Computed values

DFT-r2SCAN run on rhombohedral Mn₂Ba₃O₈ (R3̄m, no. 166) finished: computed smallest valence-to-conduction band separation at the same k-point = 1.97 eV
DFT-r2SCAN run on TlReO4 (I41/a) finished: theoretical density = 6.90 g/cm3, energy relative to the most stable decomposition products = -171 meV atom⁻¹, atomization energy per atom = 5.16 eV atom⁻¹ [lab value: TlReO4 (phase not stated): density 6.89 g/cm³]
DFT-PBE run on monoclinic Li₇N₂F (C2/c, no. 15) finished: net magnetization = 0.00 Bohr magnetons per atom
DFT-HSE06 run on cubic GaLiK₂F₆ (Fm3̄m, no. 225) finished: formation enthalpy = -2.98 eV atom⁻¹
r²SCAN+U run on rhombohedral MoV₃O₆ (R3, no. 146) finished: theoretical density = 5.40 g/cm3, energy relative to the most stable decomposition products = 13 meV atom⁻¹
DFT-r2SCAN run on tetragonal Ir₇OsCoRe (P4/nmm, no. 129) finished: theoretical density = 21.17 g/cm3, energy relative to the most stable decomposition products = 11 meV atom⁻¹, atomization energy per atom = 7.07 eV atom⁻¹, electronic density of states at the Fermi level N(EF) = 0.79 per eV per atom
HSE06+D3 run on monoclinic ICl₅O (Cm, no. 8) finished: mean atomic volume = 28.9 Å3/atom
DFT-HSE06 run on trigonal La₂Ca₆O₉ (P3̄1m, no. 162) finished: computed smallest valence-to-conduction band separation at the same k-point = 5.31 eV
DFT-PBE run on orthorhombic EuSO₄ (Cmcm, no. 63) finished: computed smallest valence-to-conduction band separation at the same k-point = 0.59 eV
DFT-PBE run on UTc2Sn (Fm-3m) finished: net magnetization = 0.16 Bohr magnetons per atom
DFT-r2SCAN run on cubic BiLi₂Na (Fm3̄m, no. 225) finished: mean atomic volume = 21.1 Å3/atom
r²SCAN+U run on monoclinic V₄NF₅ (C2, no. 5) finished: maximum on-site magnetic moment = 2.14 Bohr magnetons, μ_0M_s = 0.00 T, energy gain of the FM state over the most stable alternative spin configuration = -60 meV per magnetic atom
r²SCAN+rVV10 run on YFeBr (P-3m1), no spin finished: computed bandgap = 0.00 eV
r²SCAN+rVV10 run on tetragonal Mn₃Na₃SbP₂ (P4/nmm, no. 129) finished: theoretical density = 3.79 g/cm3, energy relative to the most stable decomposition products = 23 meV atom⁻¹, atomization energy per atom = 3.24 eV atom⁻¹
DFT-r2SCAN run on orthorhombic MoTaB₂ (Amm2, no. 38) finished: theoretical density = 11.53 g/cm3, energy relative to the most stable decomposition products = -5 meV atom⁻¹, atomization energy per atom = 7.20 eV atom⁻¹, electronic density of states at the Fermi level N(EF) = 0.37 per eV per atom
DFT-PBE run on primitive tetragonal Rh₄LuB₄ finished: mean atomic volume = 11.6 Å3/atom [lab value: Rh4LuB4 (Ccce): volume 11.36 Å³/atom (diffraction)]